Computed values

Crystal; Space group; System; experimental value; Theory; Remark; Result
Ag2PdAl3; P3m1; -; -; r2SCAN meta-GGA; doubtful; density of states within about 0.2 eV of the Fermi level 0.284 states/eV per atom
xenon; Im-3m; shear strain of +1.2% between the [001] and [110] directions; -; DFT-LDA; doubtful; hole mass (harmonic mean over directions) 1.016 m_e
AgCo4Ni3; P3m1; under biaxial strain of -0.75% in the (0001) plane; -; r2SCAN meta-GGA; -; "density of states within about 0.2 eV of the Fermi level 0.928 states/eV per atom; spin polarisation near the Fermi level -69.49 %; largest spin moment on one atom 1.888 μB; energy relative to the unstrained cell 1.712 meV/atom; mean in-plane stress, positive in tension -3.248 GPa"
molybdenum disilicide; P6422; lattice fixed to that of TaSi2; -; WC; doubtful: the gap is so narrow that the bands may be crossed or inverted; calculated band gap 0.08 eV
Ba2ZrTiO6; P4/mmm; -; -; r2SCAN meta-GGA; -; "lattice constant a 4.120 Å; lattice constant c 8.170 Å; density 6.104 g/cm³; mean distance to the nearest neighbour 2.182 Å"
VWCN; P3m1; -0.8% uniaxial strain parallel to [1-100]; -; r2SCAN meta-GGA; -; "lattice constant a 2.930 Å; lattice constant c 10.34 Å; density 11.22 g/cm³; mean distance to the nearest neighbour 2.084 Å; shortest distance from V to its first shell of neighbours 2.011 Å; longest distance from V to its first shell of neighbours 2.174 Å"
Mg4Pd2GaAl; P-6; -; -; DFT (PBEsol); -; energy relative to the P-6m2 order -1.471 meV/atom
Sr2LiAgIn4Si2; Amm2; -; -; r2SCAN meta-GGA; -; "density 5.553 g/cm³; mean distance to the nearest neighbour 2.800 Å; lattice constant a 6.341 Å; lattice constant b 6.335 Å; lattice constant c 11.99 Å"
Ni2CoAl4; R-3m; -; -; DFT (PBEsol); -; lowest optical phonon at the zone centre (negative if imaginary) 119.5 cm⁻¹
Zn5Ir6Al; Immm; -; -; DFT (PBEsol); without LO-TO splitting; highest zone-center phonon frequency 327 cm-1
ordered CdSe0.2Te0.8; I-4; -; CdSe0.2Te0.8 (alloy, F-43m): band gap 1.43 eV (photoluminescence); r²SCAN+D3(BJ); -; calculated smallest direct gap 1.093 eV
C8H8N2O2; C2/c; pressure: 3 GPa; C8H8N2O2 (C2/c) at ambient pressure: volume 9.64 Å³/atom (173 K, diffraction); HSE06+D3(BJ); -; volume 7.9 Å³/atom
HgCoC4N4Se4; I-4; +1.6% biaxial (001) strain at constant perpendicular cell length; -; PBEsol+DMFT; -; "largest lasting moment of a d shell in the paramagnet 2.789 μB; largest instantaneous moment of a d shell 2.840 μB"
Ta2RuGe2; P4/mbm; lattice fixed to that of Hf2RuGe2; -; PBEsol+DMFT; -; "largest lasting moment of a d shell in the paramagnet 0.053 μB; largest instantaneous moment of a d shell 1.489 μB; mass enhancement of the quasiparticles 1.032"
HfPd4Al3; R-3m; -; -; WC; doubtful: it includes the strain energy of another functional's geometry; formation energy -0.84 eV/atom
Co3Ga; Fm-3m; -; -; RPA@PBEsol; doubtful: it includes the strain energy of another functional's geometry; formation energy -0.13 eV/atom